DFT results

β-indium monoselenide, ε_[0001] = +1%, uniaxial | DD-r2SCANH | calculated E_g 1.65 eV [experimental value: unstrained InSe (P63/mmc): band gap 1.34 eV (single crystal, 17 K, optical absorption edge)]
TaHfSeTe3 (Pm, monoclinic), +2% biaxial (001) strain at constant perpendicular cell length | N12 | calculated E_g 0.00 eV
RhIrMoAl (Pmmm, orthorhombic) | r2SCAN | calculated E_g 0.00 eV
CCl3F3Si (C2/m, monoclinic) | HSE12 | calculated E_g 8.32 eV
AuAgN2O6 (P2, monoclinic), under 4 GPa | r2SCAN | calculated E_g 1.34 eV
GeH3F2NOS (P-1), at 0.5 GPa | LDA | calculated E_g 5.15 eV
Zn2InPN4 (I-4) | PBEsol | calculated E_g 1.44 eV
Ni9TiZrY (R3m, rhombohedral), ε_biax = +1% in the (0001) plane | HISS | calculated E_g 0.00 eV
SnAl3IrY3Ge (P-6, hexagonal) | rev-vdW-DF2 | calculated E_g 0.00 eV
AgTi (Pm-3m, cubic) | HSE06 | calculated E_g 0.00 eV
HfZr3O8 (I-42m) | r2SCAN | calculated E_g 4.69 eV
V2MgCaO7 (C2, monoclinic) | r2SCANh | calculated E_g 4.46 eV